Computed values

formula, space group, method, remark, result, lab value
Bi2ZnB2O7, Pba2, DFT-PBEsol, -, energy of formation -1.85 eV per atom, -
galenobismutite (PbBi2S4), -, vdW-DF-cx, -, lattice constant a 11.641 Å; lattice constant b 4.065 Å; lattice constant c 14.493 Å, "a = 11.802, b = 4.076, c = 14.569 Å (diffraction, on the paper's own axes)"
NdAlGe, I4_1md, DFT-PBEsol, -, lattice constant a 4.211 Å; lattice constant c 14.654 Å, "a = 4.226, c = 14.604 Å (tetragonal LaPtSi type, 20 K, neutron powder diffraction)"
SrMg3SiN4, I41/a, PBE+D3, -, lattice constant a 11.483 Å; lattice constant c 13.518 Å, "a = 11.495, c = 13.512 Å (293 K, diffraction)"
α-SrSiO3, C2/c, DFT-PBEsol, -, volume 14.8 Å³ per atom, "volume 14.87 Å³/atom (293 K, diffraction)"
BaHo2CuO5, Pnma, B3LYP, -, lattice constant a 12.214 Å; lattice constant b 5.687 Å; lattice constant c 7.238 Å, "a = 12.182, b = 5.663, c = 7.134 Å (diffraction, on the paper's own axes)"
Dy4GaSbS9, Aea2, r²SCANh, -, volume 21.9 Å³ per atom, "volume 21.73 Å³/atom (293 K, diffraction)"
Cu3CdTi4O12, Im-3, DFT-PBE, -, spin moment of Cu 0.55 μB, -
cubic Laves phase SmRh2, -, BEEF-vdW, -, lattice constant a 7.651 Å, a = 7.54 Å (diffraction)
BaGa2Ge2O8, P21/c, BLYP, -, electronic permittivity 3.03, -
CuAl2-type Zr2Ni, -, r²SCAN0, -, net moment 0.03 μB per atom, -
rock-salt ThN, Fm-3m, DFT (r2SCAN), -, volume 17.3 Å³ per atom, volume 17.07 Å³/atom (diffraction)
orthorhombic GdScO3, -, vdW-DF3-opt2, -, energy of formation -3.75 eV per atom, -
zircon-type TmPO4, -, HSE06+D3, -, elastic constant C33 410 GPa; elastic constant C44 89.1 GPa; elastic constant C66 22.1 GPa, "C44 67 GPa (zircon, earlier measurement), C66 16 GPa (zircon, earlier measurement)"
rock-salt TiN, Fm-3m, r²SCAN+rVV10, without LO-TO splitting, top optical phonon 531 cm⁻¹, -
hexagonal ErSi2, -, DFT-PBEsol, -, energy of formation -0.58 eV per atom, -